First-principles data

With r2SCAN+rVV10, we obtain for the (110) Cu2Sc6O surface (P21/c) a work function of 3.30 eV.
Calculations on Er3O3SeCl (R-3m) with vdW-DF-cx yield an E_form of -3.28 eV/atom.
With r²SCAN, we obtain for Zn9Mg34Nd3Ca9Li3 (R3m) a density ρ of 2.70 g cm⁻³, an E_hull (compound itself excluded from the hull) of 29 meV per atom and a N(EF) of 0.51 per eV per atom.
Calculations on Ag2Ga2TeS3 (C2) with r²SCAN yield an E_form of -0.54 eV/atom.
Calculations on In16AuBa24P31 (P1) with r²SCAN yield a volume of 30.5 Å^3/atom.
Calculations on GaMg2LiTe4 (I-42m) (start: r²SCAN) with G0W0 from r2SCAN yield a min. Eg^dir (G0W0, r2SCAN start) of 3.51 eV and a difference between the direct and fundamental band gaps (G0W0 from r2SCAN) of 0.21 eV.
Calculations on Ba3PdV4P8O32 (P1) with r2SCAN+U yield a volume of 13.8 Å^3/atom.
With r²SCAN, we obtain for Pd13Ir3Sb16 (P2/m) a density ρ of 9.94 g cm⁻³, an E_hull (compound itself excluded from the hull) of 44 meV per atom, an E_coh of 4.00 eV/atom and a N(EF) of 0.48 per eV per atom.
With r2SCAN+rVV10, we obtain for NbLiSeS (P63mc) a magnetic moment of 0.00 μB per atom.
Calculations on Ga9Ge2BiAs6 (Imm2) with r²SCAN yield a volume of 23.7 Å^3/atom.
With derived from HSE06, and from the study of self-trapping (r2SCAN, with the carrier's self-interaction removed), with any spin-orbit correction, we obtain for Rb5Ti4O6F9 (C2/m) a theoretical electron polaron level relative to the valence band maximum, with any spin-orbit correction to Eg of 2.29 eV.
With HSE, we obtain for Cr2B9P13 (R3m) a theoretical VBM–CBM gap of 0.83 eV.
Calculations on Ir2Nd2O7 (R-3) with r²SCAN (remark: 4f moments left out) yield a maximum atomic magnetic moment μ_max of 0.29 μB, a magnetization of 0.00 T and an energetic preference for ferromagnetism over the lowest-lying alternative ordering of -17 meV per magnetic atom. When Ir2Nd2O7 (pyrochlore, Fd-3m) is measured, the ordered moment is 2.4 μB (powder, for Nd, neutron scattering).
With r²SCAN, we obtain for AlMgLuCaLi2N4 (Pc) a bulk modulus K of 132 GPa.
Calculations on ZnNi9O12H8F4 (P2/m) with r2SCAN+U yield a ⟨γ⟩_Wulff of 0.50 J/m2, a percentage of total facet area from the dominant form in the equilibrium morphology of 29 %, a flatness of the equilibrium crystal habit of 1.22, a particle elongation (Gibbs–Wulff construction) of 2.09, a sphericity (Wulff construction) of 0.83 and a nanoparticle formation energy (size 5 nm) of -1.373 eV/atom.
With rev-vdW-DF2, we obtain for Ti5Hg3Br4Cl6 (Cm) a density ρ of 4.95 g cm⁻³ and an E_hull (compound itself excluded from the hull) of 53 meV per atom.
With r2SCAN+rVV10, we obtain for the (221) Bi3Sr6O surface (Cmc21) an E_surf of 0.48 J/m2.
Calculations on Th(CO3)(OH)2 (P21) with r2SCAN+rVV10 yield a density ρ of 6.31 g cm⁻³ and an E_coh of 5.91 eV/atom.
Calculations on Ba6Hf3O14 (C2/m) with r2SCAN+rVV10 yield an E_form of -3.21 eV/atom.
Calculations on PdScAs (F-43m) with HSE yield a theoretical minimum direct band gap of 1.04 eV and a theoretical band gap including spin-orbit coupling of 0.70 eV.
With r²SCAN, we obtain for YBa7F17 (F-43m) a volume of 18.1 Å^3/atom.
With r²SCAN, we obtain for SnAl2MgN4 (I-4) an E_form of -1.03 eV/atom.
With r2SCAN+rVV10, we obtain for In2Se (P-3m1) a shear modulus of 18 GPa and a Young's modulus (Y) of 46 GPa.
Calculations on the (10-15) Ta2Sc4B6N3 surface (P-3m1) with r²SCAN yield an E_surf of 1.81 J/m2.